* AuNiTi<sub>2</sub> (P4mm, #99), +1.2% equibiaxial strain in (100): SCAN mean density of states in a window of roughly ±0.2 eV centred on E<sub>F</sub> 0.739 states/eV per atom, mean carrier speed at the Fermi energy 2.945 10⁵ m/s
* Ca2HfZrSb3P (Pm): PBEsol mean density of states in a window of roughly ±0.4 eV centred on E<sub>F</sub> 0.291 states/eV per atom, polycrystalline shear modulus in the Voigt-Reuss-Hill approximation 34.64 GPa, E<sub>Hill</sub> 88.32 GPa, ω<sub>max</sub>(Γ) of the simulation cell 257.8 cm⁻¹, E<sub>mix</sub> (ref. Ca<sub>2</sub>HfZrSb<sub>4</sub> and Ca<sub>2</sub>HfZrP<sub>4</sub>, both P2/m) 30.00 meV atom⁻¹, VRH Poisson's ratio 0.275
* GaAu<sub>2</sub>Mn (Fm-3m, #225), [110] axis strained uniaxially by +1.2%: r2SCAN+rVV10 (remark: doubtful: the k-mesh, or the interpolation on it, may be too coarse) strain energy per atom 0.490 meV atom⁻¹, σ (uniaxial, tension positive) 0.539 GPa
* Hf<sub>2</sub>Ge (I4/mcm, #140), -3% equibiaxial strain in (001): HSE06 mean density of states in a window of roughly ±0.2 eV centred on E<sub>F</sub> 0.310 states/eV per atom, strain energy per atom 29.56 meV atom⁻¹, mean biaxial stress (tension positive) -9.010 GPa
* MgZr2Sn (I4/mmm): PBEsol bulk modulus K 95 GPa
* La2CdCuSi2 (P-6m2): LDA formation energy -0.54 eV/atom
* SnAgAu (P4/nmm, #129): PBEsol theoretical band-gap energy 0.00 eV
* GaIr<sub>2</sub>Sc (Fm-3m, #225): RPA@PBEsol (remark: doubtful: it includes the strain energy of another functional's geometry) formation energy -0.84 eV/atom
* AlB2N3 (Imm2): LAK volume per atom 7.3 Å³/atom
* SnHf<sub>3</sub>H (Pm-3m, #221): BEEF-vdW theoretical band-gap energy 0.00 eV
* AgPt<sub>2</sub>Pd<sub>2</sub>Eu (Imm2, #44): SevenNet-0 (machine-learned potential) volume per atom 18.6 Å³/atom
* Bi2Pd (C2/m): HSEsol volume per atom 23.8 Å³/atom; vs expt.: Bi2Pd (I4/mmm): volume = 24.46 Å³/atom (diffraction)
* In3Ga2As4P (Cm): MACE-MPA-0 (machine-learned potential) volume per atom 26.6 Å³/atom
* Sc<sub>3</sub>La<sub>2</sub>P<sub>4</sub>As (Imm2, #44): AM05 mean density of states in a window of roughly ±0.2 eV centred on E<sub>F</sub> 0.132 states/eV per atom
* rutile-type ZrO2 (P42/mnm), at 4 GPa: PBEsol (remark: without LO-TO splitting) highest phonon wavenumber at q = 0 (without LO–TO splitting) 790 cm⁻¹; vs expt.: ZrO2 (monoclinic, P21/c) at ambient pressure: highest zone-centre phonon = 757 cm⁻¹ (highest Raman-active mode, Raman spectroscopy)
* TiAlB4 (P6/mmm), 1 + 1 superlattice: M11-L mean density of states in a window of roughly ±0.4 eV centred on E<sub>F</sub> 0.247 states/eV per atom
* Ta<sub>4</sub>GeSi<sub>7</sub> (Pmm2, #25), at the lattice parameters of W<sub>4</sub>GeSi<sub>7</sub>: HSE06 theoretical band-gap energy 0.00 eV
* Hf<sub>4</sub>SiC<sub>2</sub>P (P-6m2, #187): PBEsol volume per atom 15.0 Å³/atom
* hafnium monosilicide (Cmcm, #63), at the lattice parameters of TiSi: rMS-RPBEl mean density of states in a window of roughly ±0.2 eV centred on E<sub>F</sub> 0.221 states/eV per atom, mean carrier speed at the Fermi energy 6.071 10⁵ m/s
* NiRuMo<sub>2</sub> (P4/mmm, #123): BEEF-vdW (remark: without LO-TO splitting) highest phonon wavenumber at q = 0 (without LO–TO splitting) 229 cm⁻¹
* PdNb<sub>2</sub>Si<sub>2</sub> (Immm, #71), [100] axis strained uniaxially by -0.75%: PET-OMat-S (machine-learned potential) (remark: without LO-TO splitting) highest phonon wavenumber at q = 0 (without LO–TO splitting) 477 cm⁻¹
* AgIn2S3I (Cm): r2SCAN+SOC CBM effective mass 0.21 mₑ
* ScAg<sub>2</sub>BO<sub>4</sub> (I-4, #82): HSE06 theoretical smallest valence-to-conduction band gap at the same k-point 2.937 eV
* AlCo<sub>2</sub>Hf (I4/mmm, #139): PBEsol+SOC mean density of states in a window of roughly ±0.4 eV centred on E<sub>F</sub> 0.570 states/eV per atom, largest atomic spin magnetic moment 0.553 Bohr magnetons, largest orbital moment magnitude on any atom 0.024 Bohr magnetons
* SrBa<sub>3</sub>C<sub>8</sub> (C2, #5): r2SCAN CBM effective mass 0.55 mₑ
* TaAl5 (Amm2): PBEsol theoretical band-gap energy 0.00 eV
* SnLa<sub>4</sub>Se<sub>3</sub> (I4/mmm, #139), [100] axis strained uniaxially by -0.8%: r2SCAN mean density of states in a window of roughly ±0.2 eV centred on E<sub>F</sub> 0.435 states/eV per atom, strain energy per atom 0.927 meV atom⁻¹, σ (uniaxial, tension positive) -1.253 GPa
* Mg3ZnTe4 (P-43m), +4.5% biaxial strain in the (111) plane: PBEsol wavenumber of the lowest-lying optical phonon at the Brillouin zone centre (negative if imaginary) 55.87 cm⁻¹, mean clamped-ion dielectric constant 6.459, directionally averaged long-wavelength refractive index 2.542
* GaInS<sub>3</sub> (Cmc2<sub>1</sub>, #36), [100] axis strained uniaxially by -2%: r2SCAN+D3(BJ) a-axis length 3.687 angstrom, b 19.40 angstrom, c 6.179 angstrom, volumetric mass density 4.219 g/cm3, average nearest-neighbor distance 2.322 angstrom, shortest center-to-vertex distance in the S coordination polyhedron 2.230 angstrom; vs expt.: GaInS3 (Cmc21): a = 3.811, b = 19.06, c = 6.194 Å (on the paper's own axes)
* orthorhombic zinc germanium nitride: r2SCAN wavenumber of the lowest-lying optical phonon at the Brillouin zone centre (negative if imaginary) 131.0 cm⁻¹, mean clamped-ion dielectric constant 5.516, directionally averaged long-wavelength refractive index 2.349; vs expt.: ZnGeN2 (Pna21): refractive index = 2.46 (film, at 632.8 nm, along c, ellipsometry)
* Cu<sub>2</sub>PtPd<sub>5</sub> (I4/mmm, #139): PBEsol volume per atom 13.9 Å³/atom
* ZnCdAl2Cl8 (P1): DSH+SOC theoretical band-gap energy 5.60 eV